Task: estimate the HSE06 hybrid DFT result for tetragonal sodium indium telluride (NaInTe2) in I4/mcm.
Answer: calculated E_gap 1.3 eV

Task: estimate the r2SCAN meta-GGA result for cubic Tm-Rh-Ag compound Tm4RhAg in F-43m (remark: 4f levels left out).
Answer: calculated E_gap 0.0 eV

As measured, SnLi2TeO6 (Pnn2) has a band gap of 4.0 eV.
Task: estimate the HSEsol result for orthorhombic SnLi2TeO6 in Pnn2.
Answer: calculated E_gap 4.4 eV

Task: estimate the HSE06 hybrid DFT result for rhombohedral silver rhenium fluoride (AgReF6) in R-3.
Answer: calculated E_gap 1.7 eV